First-principles data

Compound & Symmetry & System & Functional & Theoretical band gap [eV] & measured \\
\hline
Nb5Ag3 & C2/m, #12 & - & WC & 0.00 & - \\
TiAgCoCu & Pmmm, #47 & lattice fixed to that of TiRhCoCu & MS2 & 0.00 & - \\
Fr4NaAg3S4 & C2/m, #12 & - & GGA-PBEsol & 1.60 & - \\
Sn3Ge2Si7 & Cm, #8 & +2.4% uniaxial strain parallel to [001] & r²SCAN & 0.00 & - \\
Pb2Mg2SSe3 & P4mm, #99 & external pressure of 6 GPa & HSE & 1.32 & - \\
sodium tantalate & Pnma, #62 & external pressure of 3 GPa & LDA & 2.25 & NaTaO3 (Pnma) at ambient pressure: optical gap = 4.0 eV (at room temperature, from the onset of optical absorption) \\
Fe5Co2Ni & Cmm2, #35 & - & r²SCAN & 0.00 & - \\
Ti3Ta3C4 & P3m1, #156 & - & GGA-PBEsol & 0.00 & - \\
PtLi8 & I4/mmm, #139 & -3.6% (001) biaxial strain & SCAN+rVV10 & 0.00 & - \\
Ga2STe2 & Imm2, #44 & - & DSH & 2.65 & - \\
Cd2GeSe4 & I-4, #82 & - & HSE & 1.93 & - \\
LaBiO3 & P-3m1, #164 & - & rMGGAC & 2.85 & - \\